formula; symmetry; case; theory; volume [Å³/atom]; observed
Nb2O5; Pmmn, orthorhombic; +0.75% (010) biaxial strain; LDA; 13.7; unstrained Nb2O5 (C2/c): volume = 11.91 Å³/atom (diffraction)
MoWS4; P-6m2, hexagonal; -; PET-OMAD-S+D3(BJ) (machine-learned potential); 16.4; -
CoFeLa2Si2; P-4m2, tetragonal; -1.5% (001) biaxial strain; PBEsol; 18.8; -
NiPdZr2; P4/mmm, tetragonal; -; PBE; 17.8; -